DFT results

Compound	Space group	Method	Remark	C33 [GPa]	C44 [GPa]	C66 [GPa]	lab value
Bi2Ge3O9	P6_3/m	r²SCAN+rVV10	-	88.2	31.2	48.9	-
rhombohedral Bi2Se3	R-3m	r²SCAN0	-	23.1	7.9	29.4	-
crednerite (MnCuO2)	-	r²SCAN0	-	427	26.6	53.3	-
hP12-WB2	P6_3/mmc	GGA-PBE	-	678	225	222	-
brucite Mg(OH)2	P-3m1	HSEsol	-	70.8	28.9	62.9	C33 = 46.3 GPa (brucite, trigonal, single crystal, 300 K, Brillouin scattering), C44 = 21.7 GPa (brucite, trigonal, single crystal, 300 K, Brillouin scattering)
half-Heusler CoHfSb	-	r²SCAN	-	305	80.9	80.9	-
LiLuF4	I41/a	BLYP	-	151	37.5	26.1	-
Bi12TiO20	I23	rev-vdW-DF2	-	122	24.9	24.9	C44 = 24 GPa (295 K)
chalcopyrite-type ZnSiP2	-	MS2	-	152	77.8	76.1	-
Eu	Im-3m	optB86b-vdW	-	20.8	19.5	19.5	-
AlB2-type TaB2	P6/mmm	r²SCAN+rVV10	-	463	226	242	-
α-CsCl	Pm-3m	HSE06+D3	-	39.0	10.5	10.5	C44 = 8 GPa (CsCl structure, single crystal, 298 K, adiabatic, ultrasonic)
Cr2O3	R-3c	revPBE+D3	-	326	144	89.0	C33 = 362 GPa (single crystal), C44 = 159 GPa (eskolaite, 298 K)
BiPdLa	F-43m	AM05	-	139	31.1	31.1	-
B2 FeTi	-	rev-vdW-DF2	-	401	75.6	75.6	C44 = 74.9 GPa (B2 (CsCl type), ultrasonic resonance and velocity)
alpha-Al2O3	R-3c	HSE06+D3	-	518	160	174	C33 = 501 GPa (corundum, 298 K), C44 = 146.15 GPa (corundum), C66 = 167.2 GPa (trigonal (rhombohedral), single crystal)
α-MoSi2	I4/mmm	vdW-DF3-opt2	-	496	195	192	C33 = 514 GPa (C11b, single crystal, 0 K values), C44 = 204.2 GPa, C66 = 200 GPa (C11b, single crystal, 0 K values)
hexagonal CrH	P63/mmc	optB86b-vdW	-	481	194	135	-
ε-FeSi	-	optB86b-vdW	-	391	158	158	C44 = 139.2 GPa (single crystal, 6.5 K, ultrasonic pulse-echo)
Mn3Al2Si3O12	Ia-3d	r²SCAN+D3	D3 may have made this false	316	93.6	93.6	C44 = 95.2 GPa (spessartite, garnet, single crystal, 298 K, 95 mol% spessartite)
D03 Fe3Si	-	vdW-DF-cx	-	315	158	158	C44 = 135.55 GPa (DO3)
Cr2NiO4	Fd-3m	GGA-PBEsol	-	230	50.8	50.8	C44 = 83.5 GPa (spinel)
fluorite CdF2	Fm-3m	B3LYP	-	176	18.7	18.7	C44 = 21.75 GPa (fluorite, single crystal, 300 K, ultrasonic)
scheelite-type BaMoO4	I41/a	LAK	-	91.1	30.2	36.2	-